Computed values

According to HSE06 hybrid DFT, Na4HgP2 (R-3m) has a calculated smallest direct gap of 1.76 eV, a theoretical density of 3.19 g/cm³ and a formation energy with respect to competing phases of -38 meV per atom.
According to r2SCAN meta-GGA, Na2ZnGeS4 (Pc) has a net magnetic moment μ of 0.00 Bohr magnetons per atom.
According to r2SCAN+rVV10, LaIr2Si2 (I4/mmm) has an atomic volume of 17.5 Å³ per atom. Experiment gives it a volume of 17.18 Å³/atom (diffraction).
According to HSE06 hybrid DFT, KCdP (P63/mmc) has a calculated energy band gap of 1.03 eV.
At the HSE06 hybrid DFT level, B1 MgS shows a calculated smallest direct gap of 4.83 eV.
According to r2SCAN meta-GGA, rhombohedral ScInSi₂Te₆ (R3) has an E_f of -0.56 eV/atom.
At the r2SCAN meta-GGA level, cubic PdGa₂ (Fm-3m) shows an atomic volume of 17.3 Å³ per atom.
At the r2SCAN+rVV10 level, rock-salt LaO shows an atomic volume of 16.9 Å³ per atom.
According to the Bethe-Salpeter equation (on r2SCAN's bands, from G0W0's gap), xenotime-type ScAsO₄ (gap: G0W0) has a calculated excitation energy of the lowest bright exciton (using the G0W0 quasiparticle gap) of 6.73 eV.
According to r2SCAN+rVV10, rhombohedral Zr₂CN (R-3m) has an E_f of -1.58 eV/atom.
At the r2SCAN meta-GGA level, triclinic Sc₂Zr₃O₉ (P-1) shows a theoretical density of 5.20 g/cm³, a formation energy with respect to competing phases of 56 meV per atom and an E_coh of 7.35 eV/atom.
At the HSE06+D3 level, orthorhombic GaTeI (Pnnm) shows a net magnetic moment μ of 0.00 Bohr magnetons per atom.